Calculated properties

| crystal | symmetry | system | theory | remark | result | experiment |
|---|---|---|---|---|---|---|
| Sr3YRhO6 | R-3c | Gd incorporated on the Y sublattice (GdY), substituted fraction x = 1/4 | HISS | - | theoretical widest gap in the density of states around E_F 5.057 eV; theoretical gap between the highest occupied and lowest unoccupied levels 5.057 eV; total spin magnetic moment of the cell 7 μB; largest local magnetic moment (spin contribution) 6.924 μB | - |
| ordered Zr0.5Ti0.5N | I41/amd | neutral vacancy on the N sublattice (VN), relative to the pure elements, supercell of 32 atoms | DFT-r2SCAN | - | ΔE_f 3.27 eV | - |
| WMo2VTe8 | P-6m2 | Cr incorporated on the W sublattice (Cr(W)), substituted fraction x = 1/4 | r2SCAN+rVV10 | - | lattice parameter a 3.563 Å; unit-cell parameter c 28.18 Å; average bond length at the dopant site (6 nearest neighbors) 2.692 Å; ΔV/V (per-atom volumes) 0.160 % | - |
| (001) ScAgTe2 surface | P-421m | film thickness 18.2 Å | DFT (LDA) | doubtful: it includes the strain energy of another functional's geometry | specific surface energy 0.43 J/m^2 | - |
| FeB | Cmcm | - | AM05 | doubtful: the result may owe much to the strain of another method's geometry | largest local magnetic moment (spin contribution) 1.527 μB | FeB (Pnma): ordered moment = 1.1 μB (for Fe, 4 K, magnetisation) |
| (001) Ti4Pd4Au3 surface | I4/mmm | film thickness 15.7 Å | r2SCAN+SOC | doubtful: it includes the strain energy of another functional's geometry | specific surface energy 2.06 J/m^2 | - |
| YScO3 | Pnma | Nb incorporated on the Y sublattice (NbY), with 12.5% niobium | optB88-vdW | - | total spin magnetic moment of the cell 1.998 μB; largest local magnetic moment (spin contribution) 1.493 μB | - |
| Fe6PtPdNi2 | P4mm | Cr incorporated on the Fe sublattice (CrFe) (site 3 of 6), with 16.7% chromium | WC | - | density of states within about 0.4 eV of the Fermi energy 1.113 states/eV per atom; spin polarization near E_F -22.09 %; total spin magnetic moment of the cell 14.7 μB; largest local magnetic moment (spin contribution) 2.717 μB | - |
| Ti6Pb2O | P-3m1 | - | MACE-MPA-0 (machine-learned potential) | - | incompressibility 122 GPa | - |
| (110) TaV2Ru surface | F-43m | film thickness 4.3 Å | r2SCAN+SOC | - | work function φ 4.49 eV | - |
| Sr2TiOsO6 | Fm-3m | F incorporated on the O sublattice (FO), substituted fraction x = 1/18 | BEEF-vdW | doubtful: it includes the strain energy of another functional's geometry | energy of substitution -0.49 eV | - |
| VCl3 | R-3 | 2D slab, 2 layers thick | rev-vdW-DF2 | - | energy of cleavage 0.24 J/m^2 | - |
| ordered Ba1.5Ca0.5SnSb2 | C2 | - | DFT-PBEsol | - | density of states within about 0.4 eV of the Fermi energy 0.447 states/eV per atom; E_mix (ref. Ba2SnSb2 and Ca2SnSb2, both Immm) 21.36 meV atom⁻¹ | - |
| NiPd7Al8 | R3 | - | DFT-PBEsol | - | density of states within about 0.4 eV of the Fermi energy 0.298 states/eV per atom; E_mix (ref. PdAl and NiAl, both P213) 10.21 meV atom⁻¹ | - |
| (001) BaPt4Si4 surface | I4/m | film thickness 9.2 Å | DFT-PBEsol | - | density of states within about 0.2 eV of the Fermi energy 0.351 states/eV per atom | - |
| Mn5Si3-type Zr5Si3 | P63/mcm | - | DFT (LDA) | - | density of states within about 0.4 eV of the Fermi energy 0.540 states/eV per atom | - |
| Sr4Au3Bi | I4/mmm | neutral Au vacancy (8-fold site), 32-atom cell | DFT-PBEsol | - | density of states within about 0.4 eV of the Fermi energy 0.520 states/eV per atom | - |
| HfRh6Al5 | Cmmm | - | DFT-HSE06 | - | theoretical E_gap 0.00 eV | - |
| Ba3Be3As2PH3 | R3 | - | DFT-r2SCAN | - | incompressibility 58 GPa | - |
| (010) Hf2CoSn surface | P21/m | film thickness 3.6 Å | DFT-r2SCAN | - | density of states within about 0.2 eV of the Fermi energy 0.838 states/eV per atom | - |
| (110) NiBiO4 surface | I41md | film thickness 4.7 Å | HISS | - | largest local magnetic moment (spin contribution) 0.960 μB | - |
| (110) GaGe2Bi surface | I-42d | film thickness 10.6 Å | HSEsol | - | density of states within about 0.2 eV of the Fermi energy 0.098 states/eV per atom | - |
| Co5NiB2 | C2 | - | DFT-HSE06 | - | theoretical E_gap 0.00 eV | - |
| Mn2B | Fddd | - | DFT-PBEsol | - | density of states within about 0.4 eV of the Fermi energy 0.972 states/eV per atom | - |
| TiCo6Sn6 | P6/mmm | - | SevenNet-0 (machine-learned potential) | - | Hill shear modulus 42.68 GPa; Young's modulus (Voigt–Reuss–Hill average) 116.3 GPa; elastic stiffness constant C11 189.5 GPa; elastic stiffness constant C12 109.5 GPa; elastic stiffness constant C13 105.2 GPa; elastic stiffness constant C33 263.5 GPa | - |
| Mg2Zn3SSe4 | Cm | (010) surface, 8.1 Å film | MS1 | - | VBM depth below vacuum 6.16 eV | - |
| Sr2Ca3LaTe6 | C2/m | neutral vacancy on the Te sublattice (VTe) (next to 3 Ca and 3 Sr), 36 atoms/cell | DFT-r2SCAN | - | average outward breathing displacement of the defect's nearest neighbours -0.052 Å; largest displacement magnitude among host-lattice atoms 0.074 Å | - |
| 6R-TaS2 | R3m | Pb substituting for Ta (site 2 of 2), 1 in 8 | rev-vdW-DF2 | - | density of states within about 0.4 eV of the Fermi energy 0.441 states/eV per atom | - |
| Nb5Si3 | Fmmm | V substituting for Si (10-fold site), 1 in 12 | DFT-r2SCAN | - | energy of substitution 2.98 eV | - |
| Ag4Al | C2/m | Zn incorporated on the Ag sublattice (ZnAg), substituted fraction x = 1/24 | DFT-PBEsol | - | density of states within about 0.4 eV of the Fermi energy 0.273 states/eV per atom | - |
| (0001) Sc2Ni6Si surface | P-3m1 | film thickness 15.9 Å | DFT-HSE06 | - | density of states within about 0.2 eV of the Fermi energy 0.253 states/eV per atom | - |
| LaNi2Al3 | P6/mmm | Sr incorporated on the La sublattice (SrLa), substituted fraction x = 1/9 | DFT-r2SCAN | - | lattice parameter a 5.389 Å; unit-cell parameter c 4.022 Å; average bond length at the dopant site (18 nearest neighbors) 3.281 Å; ΔV/V (per-atom volumes) 0.184 % | - |